First-principles data

| formula | symmetry | system | theory | atomic volume [Å³ per atom] | measured |
|---|---|---|---|---|---|
| beta-krypton difluoride | - | - | rev-vdW-DF2 | 20 | - |
| OTiY₃ | Pm-3m | - | SevenNet-l3i5 (machine-learned potential) | 21 | - |
| ScF₃ (scandium trifluoride) | P6₃/mmc | - | r²SCAN | 10 | ScF3 (Pm-3m): volume 16.15 Å³/atom (300 K, diffraction) |
| C₂OsU₂ | I4/mmm | - | PBEsol | 14 | - |
| As₂Sb₂TiZr₃ | P3m1 | P3m1 ordered phase, 20% dissimilar pairs | r²SCAN | 22 | - |
| Au₄Ca₃Sc | P4/mmm | -4.5% biaxial strain parallel to (001) | PET-MAD-S 1.6 (machine-learned potential) | 21 | - |
| BaO₈SrW₂ | I-4 | - | PBEsol | 15 | - |
| beta-cristobalite silicon dioxide | Fd-3m | +3% uniaxial strain parallel to [111] | MACE-MPA-0 (machine-learned potential) | 18 | unstrained SiO2 (Fd-3m): volume 15.04 Å³/atom (diffraction) |